Compound	Space group	Method	Result	experimental value
tetragonal Al$_4$CuPd$_3$	P4/mmm	r²SCAN	bare Drude plasma energy 7.03 eV; lowest of the three principal unscreened plasma energies 6.55 eV; lowest bulk plasmon energy 17.74 eV; plasmonic quality factor −ε$_1$/ε$_2$ at 633 nm 0.72; solar absorptance of an opaque sample 31 %; fraction of daylight transmitted by a 10-nm-thick film 42 %	-
monoclinic O$_8$P$_2$VZr	C2/m	r2SCAN+U	mean net atomic charge of Zr from Bader analysis 2.77 e; mean net atomic charge of V from Bader analysis 1.62 e; mean net atomic charge of P from Bader analysis 3.88 e; mean net atomic charge of O from Bader analysis -1.52 e	-
tetragonal Au$_2$MgPt	I$\bar{4}$m2	r²SCAN	minimum Mg–Au interatomic distance 2.86 angstrom; minimum Pt–Au interatomic distance 2.86 angstrom	-
hexagonal BiHfSbZr	P$\bar{6}$m2	r2SCAN+rVV10	interband ε$_2$ at 3 eV 17; interband ε$_2$ at 5 eV 11	-
orthorhombic InPd$_3$Sb$_2$	Cmcm	r²SCAN	g(E$_F$) 0.39 per eV per atom	-
hexagonal B$_2$CaPt$_8$Sr	P6/mmm	r²SCAN	resistivity–mean free path product along the worst axis 19.1 ×10⁻¹⁶ Ω m²	-
tetragonal Al$_9$BaCu$_2$	I4$_1$/amd	r²SCAN	interband ε$_2$ at 0.5 eV 189; interband ε$_2$ at 0.75 eV 118; interband ε$_2$ at 1 eV 84; interband ε$_2$ at 1.25 eV 58; interband ε$_2$ at 1.5 eV 44; interband ε$_2$ at 2 eV 24	-
monoclinic CrKO$_8$Se$_2$	C2/m	r²SCAN	potassium 3p occupation number per atom 6.0; occupied K 3p band center relative to the valence band maximum -11.58 eV; chromium 3d occupation number per atom 4.0; occupied Cr 3d band center relative to the valence band maximum -2.03 eV; selenium 4p occupation number per atom 1.4; occupied Se 4p band center relative to the valence band maximum -6.53 eV	-
rhombohedral AsBi$_2$P	R3m	r2SCAN+rVV10	bare Drude plasma energy 1.56 eV; lowest of the three principal unscreened plasma energies 1.44 eV; lowest bulk plasmon energy 16.06 eV; interband threshold energy E$_{ib}$ 0.77 eV; solar absorptance of an opaque sample 49 %; fraction of daylight transmitted by a 10-nm-thick film 15 %	-
tetragonal Al$_4$Au$_4$Sr	I4/m	r²SCAN	bare Drude plasma energy 3.34 eV; lowest of the three principal unscreened plasma energies 3.20 eV; lowest bulk plasmon energy 10.85 eV; solar absorptance of an opaque sample 44 %; fraction of daylight transmitted by a 10-nm-thick film 17 %; width of the energy range where the principal components of Re ε differ in sign 0.00 eV	-
monoclinic Cu$_2$In$_4$Y$_3$	C2/m	r²SCAN	wavelength of the reflectance dip 460 nm; reflectivity at the dip wavelength 44 %	-
orthorhombic LaNiSi$_2$	Cmmm	r²SCAN	lanthanum 5d occupation number per atom 2.4; lanthanum 5d band centre (filled states only, Fermi level at zero) -2.80 eV; lanthanum 4f occupation number per atom 0.2; lanthanum 4f band centre (filled states only, Fermi level at zero) -1.98 eV; nickel 3d occupation number per atom 8.9; nickel 3d band centre (filled states only, Fermi level at zero) -2.45 eV	-
Ni2RuZnC	P4/mmm	r²SCAN	bare Drude plasma energy 1.89 eV; lowest of the three principal unscreened plasma energies 1.77 eV; lowest bulk plasmon energy 16.46 eV; plasmonic quality factor −ε$_1$/ε$_2$ at 633 nm 0.12; solar absorptance of an opaque sample 44 %; fraction of daylight transmitted by a 10-nm-thick film 25 %	-
monoclinic Ca$_2$Ir$_2$Mg	C2/c	r²SCAN	iridium 5d occupation number per atom 8.6; iridium 5d band centre (filled states only, Fermi level at zero) -2.14 eV	-
tetragonal Co$_2$FeIr	P4/mmm	r²SCAN	C$_{abs}$/V of a small sphere in water (400–700 nm) 12 μm²/μm³; C$_{abs}$/V of a small sphere in water (700–1350 nm) 3.7 μm²/μm³	-
tetragonal CoFeMg$_{14}$O$_{16}$	P4/mmm	r2SCAN+U	G-modulus 122 GPa; Young's modulus of elasticity 296 GPa; negative ratio of transverse to axial strain 0.21; crystal density 3.93 g/cm^3; bulk modulus (K) 169 GPa; universal elastic anisotropy (A$_U$) 0.12	-
orthorhombic MnO$_8$Sr$_4$Ti	Cmmm	r2SCAN+U	m$_e$* along a 0.41 m_e; electron effective mass along c 0.41 m_e	-
orthorhombic Ge$_4$Mg$_3$Ni$_4$	Immm	r²SCAN	ΔE$_f$ -0.29 eV atom⁻¹	-
hexagonal Al$_5$Mg	P$\bar{6}$m2	r²SCAN	ΔE$_f$ 0.06 eV atom⁻¹	-
rhombohedral AgBaISe	R$\bar{3}$m	r2SCAN+rVV10	m$_e$* 0.38 m_e	-
Zr3PtAl3Si2	P-62m	r²SCAN	magnitude of m$_s$(Zr) with SOC 0.15 μ_B; net spin magnetisation including spin-orbit coupling 0.86 μB per formula unit	-
monoclinic Co$_2$Se$_4$V	C2/m	r²SCAN	ω$_p$ 2.22 eV; root-mean-square Fermi velocity 3.03 ×10⁵ m/s; ρ·λ 33.9 ×10⁻¹⁶ Ω m²; smallest principal plasma frequency 1.49 eV; maximum plasma frequency 2.63 eV; ρλ product along the best axis 25.0 ×10⁻¹⁶ Ω m²	-
LaEuPd4Si4	P4/mmm	r²SCAN	g(E$_F$) 0.64 per eV per atom	-
triclinic Na$_2$Zn(SeO$_4$)$_2$·2H$_2$O	P$\bar{1}$	r²SCAN	splitting of the top two valence bands 0.12 eV	-
hexagonal AuScZn$_4$	P6/mmm	r²SCAN	CIELAB lightness L* 79; a* (CIELAB colour) 6; CIE 1976 b* coordinate 0.00; C* value in CIELAB color space 6	-
monoclinic Au$_4$MgPd	C2/m	r²SCAN	resistivity–mean free path product along the worst axis 12.3 ×10⁻¹⁶ Ω m²	-
Sr3Zn4Ga2	C2/m	r²SCAN	CIELAB lightness L* 82; a* (CIELAB colour) -2; CIE 1976 b* coordinate 27; C* value in CIELAB color space 27	-
triclinic C$_{14}$H$_{13}$NO$_6$	P$\bar{1}$	r2SCAN+rVV10	carbon 2p occupation number per atom 2.5; occupied C 2p band center relative to the valence band maximum -5.75 eV; hydrogen 1s occupation number per atom 0.6; occupied H 1s band center relative to the valence band maximum -6.71 eV; oxygen 2p occupation number per atom 4.6; occupied O 2p band center relative to the valence band maximum -4.50 eV	-
LaHfZn2	P4/mmm	r²SCAN	ω$_p$ 3.44 eV; root-mean-square Fermi velocity 3.76 ×10⁵ m/s; ρ·λ 17.7 ×10⁻¹⁶ Ω m²; smallest principal plasma frequency 2.43 eV; maximum plasma frequency 3.85 eV; ρλ product along the best axis 14.4 ×10⁻¹⁶ Ω m²	-
rhombohedral Au$_4$GaMgSc$_2$	R$\bar{3}$m	r²SCAN	real part of the relative permittivity at 633 nm -8.4; imaginary part of the relative permittivity at 633 nm 11	-
orthorhombic Hf$_2$PdZn$_3$	Fmmm	r²SCAN	ΔE$_f$ -0.38 eV atom⁻¹	-
triclinic CuSO$_4$ (cupric sulfate)	P$\bar{1}$	r²SCAN	mean atomic volume 12.5 Å3/atom	CuSO4 (Pnma): volume = 11.30 Å³/atom (diffraction)